compound & space group & functional & average volume per atom [Å^3/atom] & observed \\
\hline
Ca2ScAlSe5 & Cmc21 & r2SCAN & 24 & - \\
CoCrP$_2$ & P2$_1$/m, No. 11 & r2SCAN & 13 & - \\
Al$_4$Ti$_5$Zn & P4/mmm, No. 123 & r2SCAN & 16 & - \\
Ce$_3$Rh$_3$Si$_2$ & Pnma, No. 62 & r2SCAN & 21 & - \\
Ba$_3$Bi$_3$In & Cmce, No. 64 & r2SCAN+rVV10 & 42 & - \\
O$_{20}$RhRu$_4$Sr$_{10}$ & I4/m, No. 87 & r2SCAN & 14 & - \\
BCo$_4$Pr & P6/mmm, No. 191 & r2SCAN & 13 & volume 13.02 Å³/atom (diffraction) \\
Cu8Se5S & F-43m & r2SCAN & 18 & - \\
NaSeTeY & R3m, No. 160 & r2SCAN+rVV10 & 28 & - \\
monoclinic CuN2H6Br & C2/c & r2SCAN+rVV10 & 11 & volume 11.30 Å³/atom (100 K, diffraction) \\
PaRb$_2$Se$_4$Sn & P2/m, No. 10 & r2SCAN+rVV10 & 32 & - \\
MgMn$_5$S$_8$ & I$\bar{4}$m2, No. 119 & r2SCAN & 19 & - \\
MnSe$_2$Ti$_6$ & P$\bar{6}$2m, No. 189 & r2SCAN & 16 & - \\
PtZn$_2$Zr & Cmcm, No. 63 & r2SCAN & 17 & - \\
GaNi$_6$Sn & P4/mmm, No. 123 & r2SCAN & 12 & - \\
Ni$_5$Sc$_4$Y & P4/mmm, No. 123 & r2SCAN & 16 & - \\
NaTlSn2I6 & R3 & r2SCAN+rVV10 & 42 & - \\
CaF$_6$Np & Fm$\bar{3}$m, No. 225 & r2SCAN & 22 & - \\
SrY2Si3O10 & P21/m & r2SCAN & 13 & SrY2Si3O10 (P-1): volume 12.83 Å³/atom (diffraction) \\
La2IrSi3 & Fmmm & r2SCAN & 22 & - \\
Ni3C & R-3c & r2SCAN & 10 & - \\
Y5PdAg4 & P4/mmm & r2SCAN & 23 & - \\
CuGa$_2$In & Cmcm, No. 63 & r2SCAN & 18 & - \\
B$_2$Mn$_5$Sc$_2$W & P4/mbm, No. 127 & r2SCAN & 13 & - \\